DFT results

DFT (PBEsol) gives MgCu9Sn2 (space group R-3m) a DOS near EF (about ±0.4 eV) of 0.346 states/eV per atom. rVV10 gives a neutral selenium monovacancy (site 2 of 2) in Ga6Te3Se2S (space group Cm) (36 atoms per supercell, pure elements as reference) a defect formation energy of 2.72 eV. HSE06 hybrid DFT gives Pd6AgBi (space group P4/mmm) a DOS near EF (about ±0.4 eV) of 0.494 states/eV per atom. r2SCAN meta-GGA gives a neutral sulfur monovacancy (next to 1 Be, 1 Cd and 2 Zn) in Be2Cd2Zn3S7 (space group Cm) (42-atom supercell) an average outward displacement of the defect's nearest neighbors of -0.234 Å and a maximum host-atom displacement of 0.856 Å. TM gives the (100) surface of WPtAu (space group P4/nmm) (4.2 Å film) (remark: doubtful: it includes the strain energy of another functional's geometry) a γ_surf of 2.67 J m-2. r2SCAN meta-GGA gives an yttrium substitutional on silver in AgAlTe2 (silver aluminum ditelluride) (space group I-42d) (1 of 10 replaced) a calculated width of the largest electronic gap close to EF of 1.612 eV and a calculated HOMO-LUMO energy gap ΔEHL of 0.000 eV. Experiment gives undoped AgAlTe2 (chalcopyrite, I-42d) a band gap of 2.35 eV. HSE06 hybrid DFT predicts that the (100) surface of CsAlCl4 (space group Pnma) (11.6 Å film) has a CBM depth below vacuum of 1.49 eV. DFT (PBEsol) predicts that a neutral scandium interstitial in Sc7NiCl12 (space group R-3) (40 atoms per supercell, pure elements as reference) (remark: doubtful) has a defect formation energy of 0.67 eV. r2SCAN meta-GGA gives a neutral silver-on-copper antisite defect in AgCu2 (space group Fd-3m) (copper-rich, 48 atoms/cell) a defect formation energy of 0.25 eV. HSE06 hybrid DFT predicts that a (0001)-oriented Mg2In7 surface (space group P-31m) (14.6 Å thick layer) (remark: doubtful: it includes the strain energy of another functional's geometry) has a γ_surf of 0.50 J m-2. HSE06 hybrid DFT gives the (100) surface of Ta4Cr (space group I4/m) (7.2 Å film) (remark: doubtful: it includes the strain energy of another functional's geometry) a γ_surf of 3.27 J m-2. HSE06 hybrid DFT gives an indium substitutional on aluminum (site 3 of 5) in ZnGa3Al12 (space group P4/mmm) (1 of 24 replaced) a DOS near EF (about ±0.4 eV) of 0.323 states/eV per atom. r²SCAN+SOC gives a (100)-oriented NbWMo2 surface (space group Immm) (9.5 Å thick layer) a work function φ of 4.01 eV. HSE06 hybrid DFT predicts that a neutral carbon monovacancy in Y8CN3 (space group R-3m) (48-atom supercell) has a DOS near EF (about ±0.4 eV) of 0.567 states/eV per atom. r2SCAN meta-GGA predicts that HfZr2AlC (space group Cmc21) has an average distance from Hf to its 2 nearest neighbors of 2.264 Å. HSE12s gives LaOs2B2 (space group Fddd) a DOS near EF (about ±0.4 eV) of 0.323 states/eV per atom. r²SCAN+rVV10 predicts that a gold substitutional on iron in Ba2FeWO6 (space group Fm-3m) (1 of 4 replaced) (remark: doubtful: the run may have ended in a false, metastable or unconverged electronic or spin state) has a DOS near EF (about ±0.4 eV) of 0.215 states/eV per atom and a spin polarisation near the Fermi level of -76.19 %. r2SCAN meta-GGA gives a copper substitutional on magnesium in MgZn2Se3 (space group I-4m2) (x_Cu = 20%) a total magnetic moment per cell of 1 μ_B and a largest local spin magnetic moment μ_spin of 0.321 μ_B. mBEEF gives In substituting for Al in MoCo3Al2 (space group P4/mmm) (25% In) a DOS near EF (about ±0.4 eV) of 0.573 states/eV per atom. r2SCAN meta-GGA predicts that a (101)-oriented Nb5Te4 surface (space group I4/m) (10.3 Å thick layer) has a γ_surf of 1.08 J m-2. HSE06 hybrid DFT gives Pb2SnSe3 (space group C2/m) a calculated energy gap of 0.31 eV. Measurements on Pb2SnSe3 (alloy, Fm-3m) find a band gap of 0.1 eV (film, doped, 2 K, infrared Landau-level magneto-spectroscopy). r2SCAN meta-GGA gives MgLa3In12 (space group P4/mmm) a DOS near EF (about ±0.4 eV) of 0.409 states/eV per atom. mBEEF gives a (010)-oriented PtSeTe surface (space group P2_1/m) (5.9 Å thick layer) a work function φ of 5.39 eV. HSE06 hybrid DFT predicts that a (100)-oriented MoPtNi2 surface (space group I-4m2) (7.3 Å thick layer) (remark: doubtful: the average over energy may be far from the value at the Fermi level itself, and can even change the other way) has a DOS near EF (about ±0.2 eV) of 0.551 states/eV per atom. revTPSS gives a 2D slab of Ge2O3 a CBM depth below vacuum of 2.10 eV. r²SCAN+rVV10 predicts that a neutral bromine monovacancy in a sheet of YFBr2 (36 atoms per supercell, pure elements as reference) (remark: doubtful: it includes the strain energy of another functional's geometry) has a defect formation energy of 4.62 eV. DFT (PBEsol) predicts that a neutral aluminum-on-chromium antisite defect in V3Cr2Al2 (space group R-3m) (28-atom supercell) has a DOS near EF (about ±0.4 eV) of 0.924 states/eV per atom, a spin polarisation near the Fermi level of 3.03 %, a total magnetic moment per cell of 3.075 μ_B and a largest local spin magnetic moment μ_spin of 0.855 μ_B. r²SCAN+D3(BJ)-ATM predicts that a neutral nitrogen monovacancy in Sc3AlN2 (space group P6_3/mmc) (48 atoms per supercell, pure elements as reference) has a defect formation energy of 5.08 eV. TASK predicts that a (001)-oriented Cr2As surface (space group P4/nmm) (12.4 Å thick layer) (remark: doubtful) has a work function φ of 3.49 eV. r2SCAN meta-GGA gives a (001)-oriented Sc5CN4 surface (space group I4/m) (9.0 Å thick layer) a work function φ of 4.18 eV. HSE06 hybrid DFT predicts that a neutral silicon interstitial in GeSi7 (space group Pmn2_1) (silicon-rich, 32 atoms/cell) (remark: doubtful: it includes the strain energy of another functional's geometry) has a defect formation energy of 4.17 eV. HSE06+D3 predicts that a 2D slab of ZrBrCl (space group P2_1/m) (1L nanosheet) (remark: doubtful) has an electron effective mass m* of 0.55 m₀.